Computed values

Mg2Fe3In (space group R-3m) was studied in HSE, where its net magnetic moment μ equals 1.39 μB/atom.

Within HSE, cubic Rh₇Zn (space group Fm3̄m, no. 225) is found to have a DOS within ~0.2 eV of E_F of 0.636 states/eV per atom, a modulus of rigidity (Hill average) of 140.4 GPa, a modulus of elasticity (Hill average) of 358.2 GPa, an elastic constant C11 of 404.5 GPa, an elastic constant C12 of 197.1 GPa and an elastic constant C44 of 171.9 GPa.

Within GGA-PBEsol, Nb2CuCS2 (space group P3m1) is found to have a calculated band gap of 0.00 eV.

Re6CoNi (space group P-6m2) was studied in r²SCAN (remark: doubtful: two programs disagree under PBEsol), where its index of refraction n for 589 nm light equals 3.460, its extinction coefficient k at 589 nm equals 4.484 and its extinction coefficient k at 193 nm equals 2.952.

Ti2Nb2B3 (space group R-3m) was studied in r²SCAN, where its formation energy equals -0.34 eV per atom.

W2MoSiC4 (space group P3m1) (-3% biaxial strain in the (0001) plane, other dimensions held) was studied in r²SCAN, where its mean nearest-neighbor separation equals 1.930 Å, its d_min(Si–first shell) equals 1.833 Å and its longest Si–X distance (X = first-shell neighbor) equals 1.895 Å.

monoclinic BiSe₂ (bismuth diselenide) (space group C2/m, no. 12) was studied in GLLB-SC, where its electron effective mass m* equals 0.25 mₑ.

Within r²SCAN, monoclinic Cu₂SiTe₃ (space group Cm, no. 8) (Imm2-type ordering) is found to have a volume per atom of 26.0 Å³/atom.

rhombohedral AgCu₄Ru₂ (space group R3m, no. 160) was studied in OFR2, where its DOS within ~0.2 eV of E_F equals 0.854 states/eV per atom.

Within GW (G₀W₀@HSE06), tetragonal GeI₄K₂ (space group I4/mmm, no. 139) is found to have a calculated band gap of 1.63 eV.

orthorhombic AuRbTe₂Zn (space group Cmme, no. 67) was studied in HSE, where its calculated smallest direct gap equals 2.695 eV.

Within GGA-PBEsol, tetragonal Ru₂WZn (space group P4/mmm, no. 123) is found to have a DOS within ~0.2 eV of E_F of 0.526 states/eV per atom, an average Fermi velocity of 3.839 10⁵ m/s, a modulus of rigidity (Hill average) of 93.70 GPa, a modulus of elasticity (Hill average) of 250.5 GPa, an elastic constant C11 of 334.6 GPa and an elastic constant C12 of 255.3 GPa.

Within GGA-PBEsol, orthorhombic GaO₃Sc (space group Pmn2₁, no. 31) (remark: doubtful) is found to have a hole effective mass m_h* harmonically averaged over directions of 1.713 mₑ.

Within r²SCAN, monoclinic CrMoV₈ (space group C2/m, no. 12) is found to have an average distance from the Cr site to its 8 nearest neighbors of 2.564 Å.

Within vdW-DF-cx, Ta3NbO10 (space group Cm) (+0.8% biaxial strain in the (001) plane) (remark: doubtful) is found to have a hole effective mass m_h* harmonically averaged over directions of 2.150 mₑ.

ST12 germanium (-0.5% equibiaxial strain in (001)) was studied in r2SCAN+rVV10, where its electron effective mass m* equals 0.11 mₑ. Measurements on unstrained Ge (Fd-3m) find an electron mass of 0.12 mₑ (a conductivity mass).